Simulation summary

At the r2SCAN level, half-Heusler PdScSb (No. 216) shows a total (electronic + ionic) dielectric constant of 19.
At the r²SCAN+rVV10 level, rhombohedral zirconium(IV) nitride (Zr$_3$N$_4$) (No. 166) shows a magnetization M of 0.0 μB/atom.
At the r2SCAN level, VAlB4 (Pmmm) shows a volume per atom of 8 A^3/atom.
According to r2SCAN, rhombohedral cesium hexafluorobismuthate (CsBiF$_6$) (No. 148) has a volume per atom of 19 A^3/atom. Experimentally, it has a volume of 18.78 Å³/atom (diffraction).